Calculated properties

Mn1 Se4 Sn1 (P2/m, monoclinic), up-down-up-down spin configuration / HISS / computed band gap: 0.00 eV
C$_{24}$H$_{12}$B$_{2}$N$_{4}$S$_{4}$ (P-1, triclinic) / r2SCAN+D4 / volume: 12.3 Å³ per atom; vs experimental value: volume 12.65 Å³/atom (173 K, diffraction)
N3 W1 Y1 (C2/c, monoclinic), under 5 GPa / DFT-HSE06 / computed smallest direct gap: 3.689 eV
Ag5 Pd4 (Immm, orthorhombic), with the lattice vectors of Pd$_{4}$Cu$_{5}$ / DFT-PBEsol / elastic Debye temperature: 382.7 K